Simulation summary

optB88-vdW predicts that AgMgCsS₂ in Cmme has a volume of 27.2 Å³/atom.

In experiments on Sn (Fd-3m), the volume is 34.19 Å³/atom (diffraction). r²SCAN gives alpha-Sn in Fd3̄m a volume of 35.4 Å³/atom.

GGA-PBEsol predicts that ordered Cd₀.₅Mg₀.₁₂₅Hg₀.₁₂₅Zn₀.₂₅Te in Imm2 has a volume of 32.5 Å³/atom.

PET-OMat-S (machine-learned potential) gives Sr2AlGeAs in P21/m a volume of 30.2 Å³/atom.

r²SCAN gives ordered K₀.₅Rb₀.₅Co₂Se₂ in Cmmm (remark: doubtful: it relaxed to a cell whose proportions differ from the given one's by over 8%) a volume of 21.4 Å³/atom.

GGA-PBEsol gives Cd₂Sc₂AlMg₃ in Immm a volume of 20.4 Å³/atom.

r²SCAN gives MoW₂Ta in F4̄3m a volume of 16.2 Å³/atom.

r²SCAN+D3(BJ) gives NbAuS₃ in P2₁/m a volume of 21.1 Å³/atom.

SevenNet-l3i5 (machine-learned potential) gives TlAsTe2 in R-3m a volume of 31.6 Å³/atom.

GGA-PBEsol gives Ni₄PtPd₃Fe₆ in P1 a volume of 12.2 Å³/atom.

rev-vdW-DF2 predicts that NiSe₆F₂ in C2/m has a volume of 21.5 Å³/atom.

GGA-PBEsol predicts that ordered In₀.₅Ga₀.₅LuO₃ in C2/m has a volume of 11.2 Å³/atom.

r²SCAN predicts that Pt₅V₄Nb in P4/mmm has a volume of 14.4 Å³/atom.

EAM (force field) gives Fe2PtPdNi2 in P4/mmm (remark: doubtful: it relaxed to a cell whose proportions differ from the given one's by over 8%) a volume of 12.2 Å³/atom.

r²SCAN predicts that Al₃Co₂ in P3̄m1 has a volume of 13.3 Å³/atom.

GGA-PBEsol gives Al₃NiLuLa₂Ge₂ in Amm2 a volume of 20.3 Å³/atom.

GGA-PBEsol predicts that BiLa₆Se₅ in C2/m has a volume of 28.6 Å³/atom.

MACE-MPA-0 (machine-learned potential) gives NpTh₃O₄Se₄ in I4mm a volume of 18.9 Å³/atom.

SevenNet-0 (machine-learned potential) gives Ag₂CoSc₃ in Cmmm a volume of 18.7 Å³/atom.

SG4 predicts that BiY₄P₃S₄ in I4̄2m has a volume of 19.9 Å³/atom.

r²SCAN gives SrAuO2 in R-3m a volume of 19.9 Å³/atom.

In experiments on UN2 (Fm-3m), the volume is 12.48 Å³/atom (diffraction). PET-OMat-S (machine-learned potential) gives fluorite-type UN₂ a volume of 12.2 Å³/atom.

GGA-PBEsol predicts that InAg₆Ba₂ in P3̄m1 has a volume of 23.8 Å³/atom.

GGA-PBEsol gives InRh₄Mg₅ in P4/mmm a volume of 16.0 Å³/atom.

r²SCAN+D3(BJ) gives H₂HgNCl in Pmma a volume of 15.0 Å³/atom.

r²SCAN gives YMnVSi2 in I-4m2 (remark: doubtful) a volume of 16.8 Å³/atom.

Experimentally, WO2 (P21/c) has a volume of 11.09 Å³/atom (diffraction). r²SCAN predicts that WO₂ in Pbcn has a volume of 11.0 Å³/atom.

PET-MAD-S 1.6 (machine-learned potential) gives Cd3Zn2Te5 in I-4m2 a volume of 32.4 Å³/atom.

r²SCAN predicts that ordered CdSe₀.₂₅S₀.₇₅ in P4̄3m has a volume of 26.3 Å³/atom.

HISS gives MoCrV₅Ti in Immm a volume of 13.4 Å³/atom.

r²SCAN predicts that ZrHf₂O in Pnna has a volume of 17.5 Å³/atom.

vdW-DF3-opt1 predicts that Pb2GeBr6 in P-31m has a volume of 32.7 Å³/atom.